Simulation summary

monoclinic Be2B2O5 in P21, monoclinic by r2SCAN, harmonic → r2SCAN-calculated lowest optical vibrational frequency at Γ (minus sign for imaginary modes) 258 1/cm, r2SCAN frequency of the highest-lying Γ phonon before the LO-TO correction 1197 1/cm, ω_min at cell-doubling q-points (r2SCAN, negative if imaginary) 140 1/cm, frequency of the most unstable phonon mode from r2SCAN (negative, or 0 if all modes are stable) 0 1/cm, maximum phonon wavenumber at the r2SCAN level 1300 1/cm, first moment of the normalized r2SCAN phonon density of states 685 1/cm
Ni2Si in Pnma by r2SCAN, harmonic → r2SCAN-calculated lowest optical vibrational frequency at Γ (minus sign for imaginary modes) 111 1/cm, r2SCAN frequency of the highest-lying Γ phonon before the LO-TO correction 398 1/cm, ω_min at cell-doubling q-points (r2SCAN, negative if imaginary) 66 1/cm, frequency of the most unstable phonon mode from r2SCAN (negative, or 0 if all modes are stable) 0 1/cm, maximum phonon wavenumber at the r2SCAN level 415 1/cm, first moment of the normalized r2SCAN phonon density of states 241 1/cm
α-germanium selenide in Pnma, orthorhombic by r2SCAN+rVV10, harmonic → r2SCAN-calculated lowest optical vibrational frequency at Γ (minus sign for imaginary modes) 35 1/cm, r2SCAN frequency of the highest-lying Γ phonon before the LO-TO correction 235 1/cm, ω_min at cell-doubling q-points (r2SCAN, negative if imaginary) 24 1/cm, frequency of the most unstable phonon mode from r2SCAN (negative, or 0 if all modes are stable) 0 1/cm, maximum phonon wavenumber at the r2SCAN level 237 1/cm, first moment of the normalized r2SCAN phonon density of states 134 1/cm [experiment: GeSe (gamma, hexagonal layered, P63mc): highest zone-centre phonon 269 cm⁻¹ (Raman spectroscopy)]
trigonal KZnGa3P4 in P3m1, trigonal by r2SCAN, harmonic → r2SCAN-calculated lowest optical vibrational frequency at Γ (minus sign for imaginary modes) 52 1/cm, r2SCAN frequency of the highest-lying Γ phonon before the LO-TO correction 393 1/cm, ω_min at cell-doubling q-points (r2SCAN, negative if imaginary) 24 1/cm, frequency of the most unstable phonon mode from r2SCAN (negative, or 0 if all modes are stable) 0 1/cm, maximum phonon wavenumber at the r2SCAN level 421 1/cm, first moment of the normalized r2SCAN phonon density of states 220 1/cm
orthorhombic ordered CsBaSb0.5P0.5 in Cmm2, orthorhombic, element: Ba by r2SCAN+rVV10, harmonic → r2SCAN-calculated lowest optical vibrational frequency at Γ (minus sign for imaginary modes) 7 1/cm, r2SCAN frequency of the highest-lying Γ phonon before the LO-TO correction 183 1/cm, ω_min at cell-doubling q-points (r2SCAN, negative if imaginary) 15 1/cm, frequency of the most unstable phonon mode from r2SCAN (negative, or 0 if all modes are stable) 0 1/cm, maximum phonon wavenumber at the r2SCAN level 198 1/cm, first moment of the normalized r2SCAN phonon density of states 80 1/cm
tetragonal Ba2NbO4 in P4/mmm, tetragonal by r2SCAN, harmonic → r2SCAN-calculated lowest optical vibrational frequency at Γ (minus sign for imaginary modes) 47 1/cm, r2SCAN frequency of the highest-lying Γ phonon before the LO-TO correction 539 1/cm, ω_min at cell-doubling q-points (r2SCAN, negative if imaginary) 28 1/cm, frequency of the most unstable phonon mode from r2SCAN (negative, or 0 if all modes are stable) 0 1/cm, maximum phonon wavenumber at the r2SCAN level 677 1/cm, first moment of the normalized r2SCAN phonon density of states 267 1/cm
tetragonal CoMn4N5 in I4/m, tetragonal by r2SCAN, harmonic → r2SCAN-calculated lowest optical vibrational frequency at Γ (minus sign for imaginary modes) 188 1/cm, r2SCAN frequency of the highest-lying Γ phonon before the LO-TO correction 505 1/cm, ω_min at cell-doubling q-points (r2SCAN, negative if imaginary) 123 1/cm, frequency of the most unstable phonon mode from r2SCAN (negative, or 0 if all modes are stable) 0 1/cm, maximum phonon wavenumber at the r2SCAN level 548 1/cm, first moment of the normalized r2SCAN phonon density of states 326 1/cm
trigonal MgHf2N3 in P-3m1, trigonal, at: M by r2SCAN, harmonic → r2SCAN-calculated lowest optical vibrational frequency at Γ (minus sign for imaginary modes) 97 1/cm, r2SCAN frequency of the highest-lying Γ phonon before the LO-TO correction 645 1/cm, ω_min at cell-doubling q-points (r2SCAN, negative if imaginary) 55 1/cm, frequency of the most unstable phonon mode from r2SCAN (negative, or 0 if all modes are stable) 0 1/cm, maximum phonon wavenumber at the r2SCAN level 650 1/cm, first moment of the normalized r2SCAN phonon density of states 345 1/cm
ThSiC2 in I-42d by r2SCAN, harmonic → r2SCAN-calculated lowest optical vibrational frequency at Γ (minus sign for imaginary modes) 108 1/cm, r2SCAN frequency of the highest-lying Γ phonon before the LO-TO correction 728 1/cm, ω_min at cell-doubling q-points (r2SCAN, negative if imaginary) -67 1/cm, frequency of the most unstable phonon mode from r2SCAN (negative, or 0 if all modes are stable) -67 1/cm, maximum phonon wavenumber at the r2SCAN level 763 1/cm
hexagonal YTc2 in P63/mmc, hexagonal by r2SCAN, harmonic → r2SCAN-calculated lowest optical vibrational frequency at Γ (minus sign for imaginary modes) 37 1/cm, r2SCAN frequency of the highest-lying Γ phonon before the LO-TO correction 251 1/cm, ω_min at cell-doubling q-points (r2SCAN, negative if imaginary) -72 1/cm, frequency of the most unstable phonon mode from r2SCAN (negative, or 0 if all modes are stable) -72 1/cm, maximum phonon wavenumber at the r2SCAN level 251 1/cm
orthorhombic sodium trifluorostannate (NaSnF3) in Pnma, orthorhombic by r2SCAN, harmonic → r2SCAN-calculated lowest optical vibrational frequency at Γ (minus sign for imaginary modes) -23 1/cm, r2SCAN frequency of the highest-lying Γ phonon before the LO-TO correction 451 1/cm, ω_min at cell-doubling q-points (r2SCAN, negative if imaginary) 25 1/cm, frequency of the most unstable phonon mode from r2SCAN (negative, or 0 if all modes are stable) -23 1/cm, maximum phonon wavenumber at the r2SCAN level 489 1/cm
orthorhombic RaRuO4 in Pnma, orthorhombic by harmonic phonons (r2SCAN, with PBEsol+U's Born charges) → r2SCAN-calculated lowest optical vibrational frequency at Γ (minus sign for imaginary modes) -54 1/cm, r2SCAN frequency of the highest-lying Γ phonon before the LO-TO correction 860 1/cm, ω_min at cell-doubling q-points (r2SCAN, negative if imaginary) -44 1/cm, frequency of the most unstable phonon mode from r2SCAN (negative, or 0 if all modes are stable) -54 1/cm, maximum phonon wavenumber at the r2SCAN level 866 1/cm
rhombohedral Al3V8(BO3)11 in R32, rhombohedral by harmonic phonons (r2SCAN, with PBEsol+U's Born charges) → r2SCAN-calculated lowest optical vibrational frequency at Γ (minus sign for imaginary modes) 42 1/cm, r2SCAN frequency of the highest-lying Γ phonon before the LO-TO correction 1236 1/cm, ω_min at cell-doubling q-points (r2SCAN, negative if imaginary) 19 1/cm, frequency of the most unstable phonon mode from r2SCAN (negative, or 0 if all modes are stable) 0 1/cm, maximum phonon wavenumber at the r2SCAN level 1369 1/cm, first moment of the normalized r2SCAN phonon density of states 568 1/cm
BaRu2H6 in Fd-3m, element: Ba by r2SCAN, harmonic → r2SCAN-calculated lowest optical vibrational frequency at Γ (minus sign for imaginary modes) 27 1/cm, r2SCAN frequency of the highest-lying Γ phonon before the LO-TO correction 1874 1/cm, ω_min at cell-doubling q-points (r2SCAN, negative if imaginary) -186 1/cm, frequency of the most unstable phonon mode from r2SCAN (negative, or 0 if all modes are stable) -186 1/cm, maximum phonon wavenumber at the r2SCAN level 1875 1/cm
MoTc4Si3 in I4/mcm by r2SCAN, harmonic → r2SCAN-calculated lowest optical vibrational frequency at Γ (minus sign for imaginary modes) 70 1/cm, r2SCAN frequency of the highest-lying Γ phonon before the LO-TO correction 524 1/cm, ω_min at cell-doubling q-points (r2SCAN, negative if imaginary) 33 1/cm, frequency of the most unstable phonon mode from r2SCAN (negative, or 0 if all modes are stable) 0 1/cm, maximum phonon wavenumber at the r2SCAN level 525 1/cm, first moment of the normalized r2SCAN phonon density of states 230 1/cm
PtGa in P63/mmc, at: M by r2SCAN, harmonic → r2SCAN-calculated lowest optical vibrational frequency at Γ (minus sign for imaginary modes) 95 1/cm, r2SCAN frequency of the highest-lying Γ phonon before the LO-TO correction 191 1/cm, ω_min at cell-doubling q-points (r2SCAN, negative if imaginary) -27 1/cm, frequency of the most unstable phonon mode from r2SCAN (negative, or 0 if all modes are stable) -27 1/cm, maximum phonon wavenumber at the r2SCAN level 221 1/cm, ω_min(M) (r²SCAN, negative if imaginary) -27 1/cm